{"compound": "GeRe₂O₆", "space_group": "No. 162", "method": "DFT-HSE06", "calculated band gap [eV]": 1.1}
{"compound": "BeGeP₂", "space_group": "No. 33", "method": "Boltzmann equation in r2SCAN", "share of the lattice thermal conductivity that is tunnelling between modes at 300 K by the Boltzmann equation in r2SCAN [%]": 0.19, "ratio of the best direction's lattice thermal conductivity to the worst's at 300 K by the Boltzmann equation in r2SCAN": 1.01, "lattice thermal conductivity in its worst direction at 300 K by the Boltzmann equation in r2SCAN [W/(m K)]": 52.32, "mean width of the phonons, as a share of their frequency, at 300 K by the Boltzmann equation in r2SCAN [%]": 0.23, "mean lattice thermal conductivity in r2SCAN at 300 K [W/(m K)]": 52.6}
{"compound": "Be₂Si₂C₃", "space_group": "No. 119", "method": "DFT-r2SCAN", "formation energy [eV per atom]": -0.1}
{"compound": "GaCrF6", "space_group": "P312", "system": "temperature: 300", "method": "Boltzmann equation in the hybrid HSE06", "mean width of the phonons, as a share of their frequency, at 300 K by the Boltzmann equation in HSE06 [%]": 1.35, "share of the lattice thermal conductivity that is tunnelling between modes at 300 K by the Boltzmann equation in HSE06 [%]": 2.04}
{"compound": "In₆TeO₁₂", "space_group": "No. 148", "system": "temperature: 300", "method": "DFT-r2SCAN", "lattice thermal conductivity in its best direction at 300 K by the Boltzmann equation in r2SCAN [W/(m K)]": 6.12, "mean lattice thermal conductivity with one isotope of each element at 300 K by the Boltzmann equation in r2SCAN [W/(m K)]": 5.21, "share of the heat-carrying phonons' scattering that is by four-phonon collisions at 300 K by the Boltzmann equation in r2SCAN [%]": 14.0, "free path beyond which half of the heat is carried at 300 K by the Boltzmann equation in r2SCAN [nm]": 72.0, "lattice thermal conductivity along a at 300 K by the Boltzmann equation in r2SCAN [W/(m K)]": 4.75, "lattice thermal conductivity along b at 300 K by the Boltzmann equation in r2SCAN [W/(m K)]": 4.75}
{"compound": "ordered Ge₀.₂₅Si₀.₇₅", "space_group": "No. 33", "method": "Boltzmann equation in the hybrid HSE06", "share of the lattice thermal conductivity that is tunnelling between modes at 300 K by the Boltzmann equation in HSE06 [%]": 0.00, "ratio of the best direction's lattice thermal conductivity to the worst's at 300 K by the Boltzmann equation in HSE06": 1.05, "lattice thermal conductivity in its worst direction at 300 K by the Boltzmann equation in HSE06 [W/(m K)]": 65.48, "mean width of the phonons, as a share of their frequency, at 300 K by the Boltzmann equation in HSE06 [%]": 0.30, "mean lattice thermal conductivity in HSE06 at 300 K [W/(m K)]": 66.5, "lab value": "Ge0.25Si0.75 (alloy, amorphous): thermal conductivity = 0.76 W/(m K) (298 K, cross-plane, sputtered film)"}
{"compound": "Cs₂PbGe", "space_group": "No. 110", "method": "DFT-HSE06", "calculated least direct gap [eV]": 1.10, "calculated band gap with spin-orbit coupling [eV]": 1.03}
{"compound": "As₂O₂S", "space_group": "No. 7", "method": "r2SCAN+rVV10", "net magnetic moment [μB per atom]": 0.0}
{"compound": "ErCoGe", "space_group": "No. 189", "method": "DFT-r2SCAN", "volume [Å³ per atom]": 18}
{"compound": "MgAl₂Se₄", "space_group": "No. 121", "method": "r2SCAN+rVV10", "density [g/cm³]": 3.76, "energy above competing phases [meV/atom]": 18, "cohesive energy [eV/atom]": 4.01}
{"compound": "NaSnN", "space_group": "R3m", "method": "r2SCAN+rVV10", "net magnetic moment [μB per atom]": 0.0}
{"compound": "HfTaO₃N", "space_group": "No. 8", "method": "DFT-r2SCAN", "density [g/cm³]": 9.48, "cohesive energy [eV/atom]": 7.49}
{"compound": "ordered Cs₀.₅Li₀.₅BeI₁.₅Br₀.₅Cl", "space_group": "No. 1", "method": "r2SCAN+rVV10", "density [g/cm³]": 3.73, "cohesive energy [eV/atom]": 3.26}
{"compound": "Li₂Cd₃GeTe₃Se₂S(1 1 0) slab", "space_group": "No. 1", "method": "r2SCAN+rVV10", "surface energy [J/m²]": 0.4}
{"compound": "AgCdP", "space_group": "F-43m", "method": "r2SCAN, with independent particles", "film's extinction coefficient k at 248 nm": 2.65, "film's refractive index n at 248 nm": 2.13}
{"compound": "Bi2WO6", "space_group": "Pca21", "method": "DFT-r2SCAN", "volume [Å³ per atom]": 14, "lab value": "volume = 13.55 Å³/atom (diffraction)"}